DFT results

Calculations on cubic Br₃CsPb (Pm3̄m, #221) with HSE06@PBE yield a computed smallest direct gap of 2.112 eV.
With PBEsol, we obtain for tetragonal O₃PbTi (P4mm, #99) (remark: without LO-TO splitting) a top optical phonon of 653 cm⁻¹. In experiments on it, the highest zone-centre phonon is 794 cm⁻¹ (tetragonal, single crystal, A1(LO3) mode, Raman).
With PBE, we obtain for monoclinic Al₅InN₆ (Cm, #8) a mean distance from the N site to its 4 nearest neighbours of 1.955 Å.
Calculations on rock salt BaSe (under 0.5 GPa) with HSEsol yield a computed band gap of 2.68 eV. Measurements on BaSe (Fm-3m) at ambient pressure find a band gap of 3.58 eV.
Calculations on rhombohedral Fe₂O₃ (R3̄c, #167) with LDA yield a volume of 8.2 Å³ per atom. Experiment gives Fe2O3 (C2/c) a volume of 10.07 Å³/atom (293 K, diffraction).
With PBE, we obtain for In3AlGaP5 (Cm) a computed smallest direct gap of 1.203 eV.
Calculations on orthorhombic Fe₄Ru (Fmmm, #69) (+3.6% [001]/[100] shear strain) with PBEsol yield a net moment of 1.96 μB per atom.
Calculations on LaTaO4 (P-4m2) (on the lattice of YTaO4) with r²SCAN yield a computed band gap of 2.09 eV.
Calculations on CoCu (P-6m2) (-0.8% biaxial strain in the (11-20) plane) with LDA yield a density of states within about 0.2 eV of the Fermi level of 1.193 states/eV per atom, a mean Fermi velocity of 2.781 10⁵ m/s, a spin polarisation near the Fermi level of -65.85 % and a largest spin moment on one atom of 1.429 μB.
With HSE06@PBE, we obtain for orthorhombic O₈Si₃Sn (Fmm2, #42) a computed smallest direct gap of 5.409 eV.
Calculations on trigonal Pb₆S₅Se (P3̄m1, #164) with PBE0@PBE yield a computed band gap of 1.41 eV.
Calculations on trigonal HfN₃NbTi (P3̄m1, #164) (ordered P3̄m1 structure with 33% unlike-atom pairs) with MS2 yield a density of states within about 0.4 eV of the Fermi level of 0.395 states/eV per atom.